First-principles data

| Crystal | Space group | System | Theory | Remark | Result | measured |
|---|---|---|---|---|---|---|
| MoRu | No. 187 | - | DFT (r2SCAN) | - | lowest optical phonon frequency at Γ (imaginary shown as negative) 126.8 cm-1 | - |
| MgZn3O4 | P3m1 | - | DFT (PBEsol) | - | calculated band gap E_g 1.12 eV | MgZn3O4 (alloy, P63mc): band gap 3.83 eV (film, optical absorption) |
| Fe₂Ni₃Pt₃ | No. 99 | +2% equibiaxial strain in (001), other strain components zero | DFT (PBEsol) | - | magnetization M 1.16 Bohr magnetons per atom | - |
| HfMoN₂ | No. 164 | -2% (10-10) biaxial strain | PW91 | doubtful | Fermi velocity averaged over the Fermi surface 3.347 10⁵ m/s | - |
| h-O₃W | No. 191 | - | DFT (PBE) | - | E − E(P-421m) 30.23 meV/atom | - |
| O₄SiZr | No. 216 | -1% (110) biaxial strain | DFT (PBEsol) | - | volume 23.2 Å³/atom | unstrained O4SiZr (I41/amd): volume 10.90 Å³/atom (diffraction) |
| cubic CsF₃Pb | - | - | hybrid DFT (HSE06) | - | calculated band gap E_g 3.79 eV | - |
| fluorite-type CoSi₂ | - | +1.6% equibiaxial strain in (001), other strain components zero | DFT (PBEsol) | - | DOS within ~0.2 eV of E_F 0.354 states/eV per atom; Fermi velocity averaged over the Fermi surface 7.310 10⁵ m/s; strain energy 8.007 meV/atom; average in-plane stress (tensile positive) 6.260 GPa | - |